First-principles data

| Compound | Space group | System | Method | Remark | Result | experiment |
|---|---|---|---|---|---|---|
| GeSiN2O | Pmm2 | S_N (next to 1 Ge and 2 Si), 1 out of 16 | MVS | - | calculated largest gap near E_F 1.752 eV; calculated energy gap between occupied and unoccupied states 1.752 eV | - |
| Sc3Co2Si4 | C2/m | (010) surface, 7.8 Å film | HSE06 hybrid DFT | - | mean density of states in a window of roughly ±0.2 eV centred on E_F 0.502 states/eV per atom | - |
| IrNi5 | Amm2 | neutral Va_Ir, 36-atom supercell, Ni-rich conditions | r2SCAN meta-GGA | - | E_form 1.6 eV | - |
| BaPt2Cd4 | P42/mnm | - | r²SCAN+D3(BJ)-ATM | - | mean density of states in a window of roughly ±0.4 eV centred on E_F 0.328 states/eV per atom | - |
| Fe2Co3Ni3B4 | Amm2 | - | r2SCAN meta-GGA | - | total magnetic moment per atom 0.8 Bohr magnetons per atom | - |
| Ba2CdP2 | Ibam | - | DFT (PBEsol) | - | heat of formation -0.9 eV/atom | - |
| ordered ZnS0.5Te0.5 | P3m1 | - | N12 | - | calculated largest gap near E_F 0.510 eV; calculated energy gap between occupied and unoccupied states 0.510 eV | ZnS0.5Te0.5 (alloy): band gap = 2.36 eV |
| pyrite-type MgO2 | - | Ga_Mg, 1 out of 16 | DD-PBE0 | - | calculated largest gap near E_F 5.266 eV; calculated energy gap between occupied and unoccupied states 1.450 eV; total magnetization of the cell 1 Bohr magnetons; highest spin magnetic moment among all atomic sites 0.065 Bohr magnetons | MgO2 (Pa-3): optical gap = 4.41 eV (nanostructure, UV-Vis absorption) |
| (10-10)-oriented MgCN2 surface | R-3m | slab thickness = 5.6 Å | HSE06 hybrid DFT | doubtful: the cells may differ in a second way, such as a distortion that only some of them made, so their differences needn't come from the stated change | ionization potential 5.9 eV | - |
| CrWCN | P3m1 | P_N, 1 out of 9 | r2SCAN meta-GGA | - | substitution energy 1.8 eV | - |
| (110)-oriented SrCaSn surface | F-43m | slab thickness = 10.9 Å | TASK | - | ionization potential 3.0 eV | - |
| MnFe2Co2Ni7 | P4/mmm | - | DFT (PBEsol) | - | mean density of states in a window of roughly ±0.4 eV centred on E_F 0.948 states/eV per atom; DOS spin polarization near E_F -20.32 %; highest spin magnetic moment among all atomic sites 3.113 Bohr magnetons | - |
| Mg9AgIn2 | P4/mmm | - | r2SCAN meta-GGA | - | a 4.391 Å; cell parameter along the c axis 13.34 Å | - |
| WMo2VTe8 | P-6m2 | neutral H_i, 36 atoms per supercell | PBEsol+DMFT | - | max. long-lived d moment (PM state) 0.481 Bohr magnetons; largest instantaneous d-shell magnetic moment 1.911 Bohr magnetons | - |
| WMoSe3Te | P-3m1 | In_W, In doping level: 16.7% | r²SCAN+D3(BJ) | - | a 3.393 Å; cell parameter along the c axis 26.69 Å; ⟨d_NN⟩ (dopant site, 6-fold coordination) 2.823 Å; atomic volume change ΔΩ/Ω_0 2.286 % | - |
| Mg7Sn | I4/mmm | Bi_Sn, 1 out of 9 | optB88-vdW | - | mean density of states in a window of roughly ±0.4 eV centred on E_F 0.385 states/eV per atom | - |
| (11-20)-oriented InAlAsSb surface | P3m1 | slab thickness = 6.5 Å | HLE16 | - | ionization potential 6.1 eV | - |
| Pd3PtNi4Sn8 | I4mm | - | r2SCAN meta-GGA | - | crystallographic density D_x 9.789 g/cc; mean nearest-neighbour distance 2.641 Å; a 7.322 Å; cell parameter along the c axis 10.75 Å; average bond length from Pd to its 10 closest atoms 2.890 Å; average bond length from Pt to its 10 closest atoms 2.895 Å | - |
| TaNb2MoS8 | P-6m2 | - | HSE06+D3(BJ) | - | mean density of states in a window of roughly ±0.4 eV centred on E_F 0.197 states/eV per atom; DOS spin polarization near E_F -60.21 %; highest spin magnetic moment among all atomic sites 0.561 Bohr magnetons | - |
| CsRbSnBr6 | F-43m | - | DFT (PBEsol) | - | polycrystalline shear wave velocity 1.214 km s⁻¹; Debye temperature derived from elastic moduli 123.9 K | - |
| In3Ga5P5As3 | Pmm2 | neutral As-on-In antisite (next to 4 P), 32-atom cell, from the pure elements | r²SCAN+D3(BJ) | - | E_form 2.4 eV | - |
| BaSrPBr | R3m | (11-20) surface, 6.8 Å film | MS0 | - | E_vac − E_CBM 1.9 eV | - |
| MnCo3 | P-6m2 | (11-20) surface, 3.7 Å film | HSE06 hybrid DFT | doubtful: the cells may differ in a second way, such as a distortion that only some of them made, so their differences needn't come from the stated change | WF 3.8 eV | - |
| (11-20)-oriented Pd3Ge4 surface | R-3m | slab thickness = 9.8 Å | HSE06 hybrid DFT | doubtful: it includes the strain energy of another functional's geometry | surface formation energy 0.9 J/m2 | - |
| Ga3Al3P4As2 | Cm | neutral Ga_As (site 2 of 2), 36 atoms per supercell | r2SCAN meta-GGA | - | mean outward displacement of first-shell atoms from the defect site 0.027 Å; max. displacement of host atoms 0.117 Å | - |
| Nb2VCr | Cmmm | - | DFT (PBEsol) | - | average volume per atom 15 Å³ per atom | - |
| (11-20)-oriented CsKCd2P2 surface | P-3m1 | slab thickness = 8.8 Å | DFT-LDA | - | calculated lowest direct band-gap energy E_dir 0.848 eV | - |
| ScZrZn3 | Cmcm | - | DFT (PBEsol) | - | calculated bandgap energy 0.0 eV | - |
| (11-20)-oriented Mg4Au3Cu surface | R-3m | slab thickness = 11.4 Å | r2SCAN meta-GGA | - | calculated bandgap energy 0.0 eV | - |
| Zr5SnGe2 | Fmmm | Ga substituting for Sn, 1 in 4 | HSE06 hybrid DFT | - | mean density of states in a window of roughly ±0.4 eV centred on E_F 0.716 states/eV per atom | - |
| Ag5Pd3 | C2/m | - | AM05 | - | mean density of states in a window of roughly ±0.4 eV centred on E_F 0.421 states/eV per atom | - |
| InSiS3 | C2/m | nanosheet, thickness of 2 layers | PET-OMat-S+D3(BJ) (machine-learned potential) | - | energy of cleavage 0.3 J/m2 | - |